Computed values

1. orthorhombic SiC in Amm2, neutral V_C center (next to 4 Si), 48-atom host supercell: r²SCAN calculated widest band gap in the vicinity of the Fermi level 0.570 eV, calculated HOMO-LUMO gap 0.570 eV; vs experiment: undoped SiC (6H, P63mc): band gap 2.86 eV (300 K)
2. monoclinic ZnBeSe₂ in Cm: r2SCAN+D4 calculated widest band gap in the vicinity of the Fermi level 3.006 eV, calculated HOMO-LUMO gap 3.006 eV
3. tetragonal CoRb₅TeO₂ in P4/mmm, Ca_Rb center (10-fold site), site fraction 1/20: HSE06 (remark: doubtful) calculated widest band gap in the vicinity of the Fermi level 1.429 eV, net spin magnetization integrated over the cell 9 μB
4. palmierite-type V₂Ba₃O₈, Na_Ba center (6-fold site), site fraction 1/6: HSE06 calculated widest band gap in the vicinity of the Fermi level 4.644 eV, calculated HOMO-LUMO gap 0.000 eV, net spin magnetization integrated over the cell 1 μB, largest on-site spin moment 0.314 μB; vs experiment: undoped V2Ba3O8 (R-3m): band gap 3.57 eV (powder, UV-vis diffuse reflectance)
5. monoclinic Cd₆SSe₄Te in Cm, neutral V_Cd center (site 2 of 6), 36-atom host supercell: PBEsol calculated widest band gap in the vicinity of the Fermi level 0.599 eV, calculated HOMO-LUMO gap 0.000 eV
6. brownmillerite-type Al₂Ca₂O₅, Nb_Ca center, site fraction 1/8: HSE06 calculated widest band gap in the vicinity of the Fermi level 2.860 eV, calculated HOMO-LUMO gap 1.998 eV, net spin magnetization integrated over the cell 3 μB
7. α-cristobalite GeO₂, P_O center, site fraction 1/16: HSE06 calculated widest band gap in the vicinity of the Fermi level 2.729 eV, calculated HOMO-LUMO gap 2.729 eV, net spin magnetization integrated over the cell 1 μB, largest on-site spin moment 0.489 μB; vs experiment: undoped GeO2 (amorphous): optical gap 5.63 eV
8. monoclinic VSrSi₂O₇ in P2₁/m, Al_V center, site fraction 1/4: HSE06 (remark: doubtful) calculated widest band gap in the vicinity of the Fermi level 1.141 eV
9. chalcopyrite-type CuPN₂: r2SCAN+D3(BJ) calculated widest band gap in the vicinity of the Fermi level 2.124 eV, calculated HOMO-LUMO gap 2.124 eV
10. rhombohedral In₂Zn₂S₅ in R3m, P_S center (next to 1 Zn), site fraction 1/20: HISS calculated widest band gap in the vicinity of the Fermi level 1.192 eV, calculated HOMO-LUMO gap 0.000 eV, largest on-site spin moment 0.184 μB; vs experiment: undoped In2Zn2S5 (IIIa, R3m): band gap 2.5 eV (300 K, direct, E perpendicular to c, reflection)
11. monoclinic ordered Sn₀.₇₅Ge₀.₂₅Se in Pm, Bi_Se center (site 1 of 4), site fraction 1/16: mBEEF calculated widest band gap in the vicinity of the Fermi level 0.522 eV, calculated HOMO-LUMO gap 0.000 eV
12. SnGe2STe2 in Pm, Li substituting for Sn (next to 3 S and 3 Te), 1 in 4: HSE06 calculated widest band gap in the vicinity of the Fermi level 0.451 eV, calculated HOMO-LUMO gap 0.000 eV